{"formula": "NbAs", "sg": "I41md", "case": "+3% biaxial strain in the (100) plane", "xc": "GGA-PBEsol", "V/N [Å^3/atom]": 18, "observed": "unstrained NbAs (I41md): volume 17.39 Å³/atom (diffraction)"}
{"formula": "WMoN2", "sg": "P3m1", "case": "+1% uniaxial strain along [11-20]", "xc": "GGA-PBE", "V/N [Å^3/atom]": 12}